NH4MgPO4·6H2O (Pmn21): calculated and measured properties

Volume: calculated: r²SCAN+rVV10 8.01 Å³/atom | experiment: 8.26 Å³/atom (diffraction)
Formation energy: calculated: r²SCAN+rVV10 -1.333 eV/atom | experiment: -3681.9 kJ/mol for MgNH4PO4(H2O)6, or -1.3159 eV/atom (formation enthalpy, struvite, 298 K)
Density: calculated: r²SCAN+rVV10 1.75 g/cm³ | experiment: 1.711 g/cm³; 1.71 g/cm³ (struvite, 298 K)